PrCd3P3 (P63/mmc): theory against experiment

### Volume
| source | value | notes |
|---|---|---|
| r2SCAN meta-GGA | 24.15 Å³/atom | calculated |
| r²SCAN+rVV10 | 23.79 Å³/atom | calculated |
| HSE06 hybrid DFT | 24.15 Å³/atom | calculated |
| expt. | 23.51 Å³/atom | diffraction |